DFT results

zinc(II) oxide, at 7.5 GPa | PET-MAD-S 1.6+D3(BJ) (machine-learned potential) | volume: 11.2 Å³ per atom [experimental value: ZnO (P63mc) at ambient pressure: volume = 11.90 Å³/atom (293 K, diffraction)]